| Crystal | Symmetry | Case | Theory | Computed energy band gap [eV] | expt. |
|---|---|---|---|---|---|
| hexagonal CuSe | - | - | PBE0 | 0.00 | - |
| orthorhombic rubidium silver vanadium sulfide (Rb2AgVS4) | No. 70 | geometry from r2SCAN plus rVV10 nonlocal correlation | G₀W₀@r2SCAN, plus r2SCAN's shift by spin-orbit coupling | 2.80 | - |
| monoclinic CsSbS2 | No. 14 | - | PBE0 | 3.29 | - |
| alpha-BaZn2As2 | Pnma | - | HSE06+D3 | 0.71 | BaZn2As2 (tetragonal ThCr2Si2-type (beta), I4/mmm): band gap = 0.23 eV (ceramic, four-probe dc conductivity) |
| marcasite-type FeSe2 | No. 58 | - | HSE06+D3 | 1.89 | band gap = 1.0 eV (orthorhombic) |
| KB3O5 | P21/c | - | PBE0 | 7.70 | - |
| orthorhombic CaGeO3 perovskite | - | - | r2SCAN | 2.88 | - |
| BaEu2ZnO5 | Pnma | - | B3LYP | 3.02 | - |
| orthorhombic cesium copper chloride (Cs2CuCl4) | No. 62 | - | vdW-DF-cx | 0.33 | - |
| delafossite CuAlO2 | No. 166 | - | B3LYP | 3.82 | - |
| monoclinic gallium tin sulfide (Ga4SnS7) | No. 7 | geometry optimized with r2SCAN | PBE0 | 3.93 | band gap = 3.1 eV (monoclinic) |
| rock-salt CrN | Fm-3m | on the r2SCAN structure | r2SCANh | 1.26 | - |
| Ag2GeS3 | Cmc21 | - | PBEsol | 0.39 | band gap = 1.98 eV (optical absorption edge) |
| carlinite (Tl2S) | - | - | rVV10 | 0.87 | band gap = 1.12 eV (anti-CdI2-type superstructure, optical absorption) |
| monoclinic europium tungsten oxide (Eu2W3O12) | No. 15 | - | r2SCAN | 0.63 | - |
| rutile MgF2 | No. 136 | - | PBE | 6.80 | band gap = 12.0 eV |